First-principles data

DFT-PBEsol run on TiFe₂AlO₆ (No. 123) (remark: doubtful) finished: net magnetic moment μ = 0.40 μB per atom
optB88-vdW run on ordered CdSe₀.₃₇₅Te₀.₆₂₅ (No. 156) (remark: doubtful: it includes the strain energy of another functional's geometry) finished: E_form = -0.45 eV per atom
BLYP run on B2 PuSe finished: bulk modulus = 58 GPa; vs lab value: PuSe (Fm-3m): bulk modulus = 98 GPa (high-pressure experiment)
DFT-r2SCAN run on NbIr₃Al₂ (No. 123) finished: ρ_calc = 14.07 g/cc, average nearest-neighbor distance = 2.615 angstrom, cell parameter a = 2.919 angstrom, c-axis length = 10.03 angstrom, average Nb-site bond length (12 nearest neighbors) = 2.852 angstrom
DFT-PBEsol run on Co5CuTi6 (Cmmm), on the lattice of Co5CuAl6 finished: calculated band gap = 0.00 eV
DFT-r2SCAN run on ScInGaNiO₆ (No. 146) finished: E_form = -2.11 eV per atom
optPBE-vdW run on BaZnBiH (No. 156), lattice fixed to that of SrZnBiH finished: calculated band gap = 0.49 eV
DFT-r2SCAN run on MoCu₂B₄ (No. 71), +0.75% axial strain in the [010] direction finished: near-Fermi-level density of states (DOS, window half-width ≈ 0.2 eV) = 0.539 states/eV per atom, strain-induced change in total energy = 0.363 meV atom⁻¹, tension-positive uniaxial stress = 1.766 GPa
MACE-MPA-0 (machine-learned potential) run on LiGeBiTe₃ (No. 156) finished: modulus of rigidity (Hill average) = 12.74 GPa, Hill Young's modulus EH = 33.07 GPa, C11 = 56.65 GPa, C12 = 19.64 GPa, C13 = 15.80 GPa, C33 = 36.15 GPa
DFT-r2SCAN run on K2O (P42/mnm) finished: cell volume per atom = 25.7 Å³ per atom; vs lab value: K2O (Fm-3m): volume = 22.22 Å³/atom (diffraction)
DFT-r2SCAN run on Al₂Se₃ (No. 44) finished: mh* (harmonic average over directions) = 0.922 mₑ
HISS run on CrRh₂Ni₉ (No. 123) finished: near-Fermi-level density of states (DOS, window half-width ≈ 0.4 eV) = 0.281 states/eV per atom, spin polarisation near the Fermi level = -26.03 %, max. atomic spin moment ms = 2.959 Bohr magnetons
DFT-r2SCAN run on SrSbS₄ (No. 2) finished: electron effective mass m* = 0.46 mₑ
vdW-DF run on W₂CoAg (No. 25), at p = 2 GPa finished: near-Fermi-level density of states (DOS, window half-width ≈ 0.2 eV) = 0.827 states/eV per atom, avg. Fermi velocity vF = 3.295 10⁵ m/s
PET-OMAD-S (machine-learned potential) run on Ti₈GaC₄ (No. 87) (remark: without LO-TO splitting) finished: highest-frequency Γ mode without LO–TO splitting = 684 cm⁻¹
DFT-r2SCAN run on C₆H₁₇SbN₂O₅ (No. 2) finished: electron effective mass m* = 1.17 mₑ
SCAN run on KSnAs (No. 186), biaxially strained by -1% in the (101̄0) plane finished: electron effective mass m* = 0.10 mₑ
DFT-r2SCAN run on Rb₃TcO₄ (No. 121), ε = +2% along [100], all other strain components zero finished: strain-induced change in total energy = 1.504 meV atom⁻¹, tension-positive uniaxial stress = 1.357 GPa
PET-MAD-S 1.6 (machine-learned potential) run on La₂C₂As₄ClF (No. 6) finished: lowest zone-center optical phonon frequency (negative if imaginary) = -52.81 cm⁻¹
DFT-PBEsol run on Au₄Zn₄Ge (No. 139), lattice fixed to that of Au₄Ag₄Ge finished: calculated band gap = 0.00 eV
DFT-r2SCAN run on Ca₂AuCu₄As₃ (No. 115), biaxially strained by +1.2% in the (001) plane finished: cell volume per atom = 17.9 Å³ per atom
PET-OMAD-S+D3(BJ) (machine-learned potential) run on HgZn₂S₂Se (No. 160) finished: E_form = -0.55 eV per atom
DFT-r2SCAN run on BeCd2SeTe2 (Imm2) finished: E_form = -0.56 eV per atom
r²SCAN+SOC run on AuHg₄ (No. 87) finished: cell volume per atom = 23.6 Å³ per atom
DFT-PBEsol run on MoFe₂B₄ (No. 71), +2% (001) biaxial strain, out-of-plane dimension fixed finished: net magnetic moment μ = 0.20 μB per atom
r²SCAN+D3(BJ) run on Cs₄IrS₄ (No. 12), -1.5% axial strain in the [100] direction (remark: not the ground state) finished: cell volume per atom = 34.8 Å³ per atom
OFR2 run on NbRu₂Ni (No. 123), biaxially strained by -3.6% in the (100) plane finished: calculated band gap = 0.00 eV
DFT-r2SCAN run on NaLiSn₄Cl₁₀ (No. 97), at p = 2 GPa finished: cell volume per atom = 24.0 Å³ per atom
vdW-DF3-opt2 run on In₃TiSn₂N₂ (No. 156) finished: calculated band gap = 0.00 eV
DFT-HSE06 run on Ga₂Se₂Te (No. 109), biaxially strained by -0.5% in the (100) plane finished: c-axis length = 10.83 angstrom, ρ_calc = 4.840 g/cc, average nearest-neighbor distance = 2.452 angstrom, shortest Ga–X distance (X in the first shell) = 2.424 angstrom, maximum first-shell bond length around gallium = 2.568 angstrom, lattice strain Δd/d0 of the (100) planes = 0.226 %; vs lab value: unstrained Ga2Se2Te (I41md): a = 7.261, c = 10.72 Å (diffraction)
MACE-MPA-0 (machine-learned potential) run on La₃Ni₂N₃P₂ (No. 139) finished: lowest zone-center optical phonon frequency (negative if imaginary) = 19.29 cm⁻¹
HSE12s run on TaTiNbW₄Cr (No. 8) finished: calculated band gap = 0.00 eV